Pb3F4Br2 (P-3m1, #164) by MS2 → effective mass of electrons 0.76 m₀
Li2InBS4 (I-4, #82) by optPBE-vdW → effective mass of electrons 0.43 m₀
Ag2HgSiOTe3 (Cm, #8) by mBJ → effective mass of electrons 0.21 m₀
HgGaF5 (Immm) by DFT (LDA) → effective mass of electrons 0.39 m₀
C7H6N4Te3 (P-1, #2) by HSE12s → effective mass of electrons 1.05 m₀
CdTiO3 (I4/mcm, #140) by WC → effective mass of electrons 0.32 m₀
CdZn5STe3Se2 (Pm, #6) by DFT-PBEsol → effective mass of electrons 0.09 m₀
Al2SiO5 (Cmcm) by SCAN+rVV10 → effective mass of electrons 0.41 m₀
AuInGeSe2S2 (C2, #5), +0.8% uniaxial strain along [100] by mTASK → effective mass of electrons 0.22 m₀
Bi2O2Se (I4/mmm, #139), -0.8% uniaxial strain along [100] by DFT-PBEsol → effective mass of electrons 0.16 m₀ [experiment: unstrained Bi2O2Se (body-centred tetragonal, I4/mmm): electron mass 0.14 m_e (single crystal, in the basal plane, 10 K, ARPES)]
GaAlP2 (P3m1, #156), +2% biaxial strain in the (0001) plane, other dimensions held by DFT-PBEsol → effective mass of electrons 0.14 m₀
C3H20N4Se10 (Fmm2, #42) by HSE06+D3(BJ) → effective mass of electrons 0.93 m₀
CsCNS (Pbcm) by DFT (LDA) → effective mass of electrons 1.09 m₀
Sc2Si4O11 (P-1), -1.6% uniaxial strain along [100] by DFT (LDA) → effective mass of electrons 1.80 m₀
K2TaNbO6 (Cm, #8), -1% uniaxial strain along [001] by DFT-PBEsol → effective mass of electrons 0.44 m₀
ScInGaAlSe6 (R3, #146) by MS1 → effective mass of electrons 0.58 m₀
orthorhombic FeSi2 by WC → effective mass of electrons 5.68 m₀
CaB2Se4 (I4/m, #87), on the lattice of CaB2S4 by MS2 → effective mass of electrons 0.71 m₀
β-Be3N2 by rMS-RPBEl → effective mass of electrons 0.34 m₀
Na3AuS2 (R32, #155) by DFT (r2SCAN) → effective mass of electrons 0.53 m₀
C3H3N7S3 (P-1, #2), at 4.5 GPa by r²SCAN+rVV10 → effective mass of electrons 0.80 m₀
C10H8P3O6V (C2) by DFT (LDA) (remark: doubtful) → effective mass of electrons 3.78 m₀
K5AgO2Se (P4/mmm, #123) by HISS (remark: doubtful) → effective mass of electrons 0.66 m₀
Mg3Sn4GeO8 (Pm, #6) by DFT (LDA) → effective mass of electrons 0.51 m₀
Pb2SnZnTe4 (Pm, #6) by DFT (r2SCAN) → effective mass of electrons 0.35 m₀
B3AlNP3 (Amm2) by DFT (r2SCAN) → effective mass of electrons 0.33 m₀
MgMnH6 (P312, #149) by mTASK (remark: not the ground state) → effective mass of electrons 0.56 m₀
H2Ca2O3 (P-3m1, #164), +0.8% uniaxial strain along [11-20] by r²SCAN+rVV10 → effective mass of electrons 0.52 m₀
CsRb2I3Br6 (C2/m) by mBEEF → effective mass of electrons 1.09 m₀
PbZn3SSe3 (Pmm2), +1% uniaxial strain along [010] by DFT (r2SCAN) → effective mass of electrons 0.28 m₀
GeFBr (P2_1/m, #11), on the lattice of SnFBr by DFT (LDA) → effective mass of electrons 0.73 m₀
MnNiF6 (R-3, #148) by DFT-PBEsol (remark: doubtful) → effective mass of electrons 1.51 m₀